Computed values

compound  symmetry  system  measured  method  remark  result
Eu2IrPtSn4  Amm2  -  -  DFT-r2SCAN  -  V/N 23.7 A^3/atom
VMnOsSi  F-43m  -  -  DFT-PBE  -  E_form -0.45 eV atom⁻¹
Th-Sc-Al compound ThScAl  I4/mmm  -  -  DFT-r2SCAN  -  computed E_gap 0.00 eV
baddeleyite-type TiO2  -  -  density 4.72 g/cm³ (akaogiite); TiO2 (rutile, P42/mnm): cohesive energy 6.62 eV per atom  DFT-PBE  -  density 4.43 g/cm3; energy above the convex hull of competing phases 70 meV per atom; E_coh per atom 6.83 eV atom⁻¹
GeTeSe  Cc  -  -  r2SCAN+rVV10  -  E_form -0.15 eV atom⁻¹
titanium nickel phosphide (TiNi2P2)  P-3m1  -  -  r2SCAN+rVV10  -  net magnetization 0.00 μB/atom
Li2BaTiSe4  Fddd  no spin  -  DFT-PBE  -  V/N 27.2 A^3/atom
HoO2H  Pmn2_1  -  -  PBEsol, of the electrons alone, at long wavelengths  -  refractive index (RI) 1.977; birefringence Δn 0.052
CoSrOSe  P6_3mc  compare: mixture  -  RPBE against the same mixture  -  E_RPBE(compound) − E_RPBE(competing-phase mixture) -10 meV per atom
cerium europium aluminum oxide (CeEuAl2O6)  Fm-3m  -  -  DFT-PBE  -  net magnetization 0.70 μB/atom
NdIrCuGe2  P4/nmm  -  -  DFT-PBE  -  elastic shear modulus 40.3 GPa; modulus of elasticity 108 GPa
Re2Lu2Si2C  C2/m  -  -  DFT-r2SCAN  -  V/N 16.4 A^3/atom
CsMoO(P2O7)  P21/c  -  -  r2SCAN+U  -  density 3.76 g/cm3; energy above the convex hull of competing phases -10 meV per atom
Re3Te4Cl  P-1  -  -  DFT-HSE06  -  computed lowest direct bandgap 1.27 eV
AlSiSe  R-3m  -  -  r2SCAN+rVV10  -  density 3.17 g/cm3; energy above the convex hull of competing phases -21 meV per atom; E_coh per atom 4.33 eV atom⁻¹
Y-Hg compound YHg  Pm-3m  no spin  YHg (Pm-3m): volume 24.92 Å³/atom (diffraction)  DFT-r2SCAN  -  V/N 25.4 A^3/atom
CaYTi2O6  R3  no spin  -  DFT-r2SCAN  -  V/N 12.2 A^3/atom
thallium hafnium fluoride (Tl2HfF6)  P-62m  -  -  DFT-HSE06  -  V/N 15.7 A^3/atom
CrLaOS2  Pnma  -  -  DFT-r2SCAN  -  maximum local magnetic moment 2.42 μ_B; magnetic polarization J 0.40 T; energy advantage of parallel spin alignment over the best alternative arrangement 1 meV per magnetic atom
CmHfTa3C5  P6_3mc  -  -  DFT-r2SCAN  the magnetic order is undecided  maximum local magnetic moment 6.33 μ_B; magnetic polarization J 0.00 T; magnitude of the spin polarisation P at the Fermi energy 0.0 %; energy advantage of parallel spin alignment over the best alternative arrangement -2 meV per magnetic atom
thorium chloride (ThCl3)  P6_3/mmc  -  -  r2SCAN+rVV10  -  net magnetization 0.00 μB/atom
KCuMnS2  I-4m2  -  -  DFT-r2SCAN  -  net magnetization 0.00 μB/atom
LiTiN2  R-3m  -  -  DFT-r2SCAN  -  net magnetization 0.00 μB/atom
Y-Zr compound YZr  Pm-3m  -  -  DFT-PBE  -  E_form 0.29 eV atom⁻¹
aluminum sulfide (AlS)  R3m  -  -  r2SCAN+rVV10  -  E_form -1.01 eV atom⁻¹
1:2 ordered perovskite Ta2ZnBa3O9  -  -  density 7.944 g/cm³ (perovskite, theoretical density from lattice constants)  r2SCANh  -  computed lowest direct bandgap 5.01 eV; computed SOC-corrected band gap 4.75 eV; density 7.97 g/cm3; energy above the convex hull of competing phases -47 meV per atom
scandium titanium iron silicide (Sc3TiFe2Si4)  Cm  -  -  PET-OMat, harmonic (on a structure that the potential relaxed and DFT didn't)  -  minimum optical mode frequency at Γ from a machine-learning force field (MLFF, imaginary modes negative) 128 1/cm; MLIP highest zone-center phonon frequency without the non-analytical correction 445 1/cm; lowest phonon frequency at cell-doubling wavevectors from a machine-learning potential (negative if imaginary) 70 1/cm; largest imaginary phonon frequency from a machine-learning potential (given as negative, 0 if none) 0 1/cm; maximum phonon frequency (machine-learning potential) 445 1/cm; average vibrational frequency calculated with a machine-learned force field 252 1/cm
CoTeO3  Pnma  -  -  r2SCAN+U  -  net magnetization 0.00 μB/atom
xenotime-type LaPO4  -  -  LaPO4 (P21/c): formation enthalpy -1994 kJ/mol, or -3.445 eV/atom (powder, 298 K, oxide melt solution calorimetry)  DFT-r2SCAN  -  E_form -3.26 eV atom⁻¹
manganese titanium iodide (MnTiI4)  P-3m1  -  -  r2SCAN+U+rVV10  -  density 4.94 g/cm3; energy above the convex hull of competing phases 1 meV per atom
lanthanum yttrium titanium oxide (La2YTiO6)  P2_1/c  -  -  DFT-r2SCAN  -  computed E_gap 0.62 eV
La-Ti-Be compound LaTi2Be9  R-3m  -  -  DFT-PBE  -  E_form -0.04 eV atom⁻¹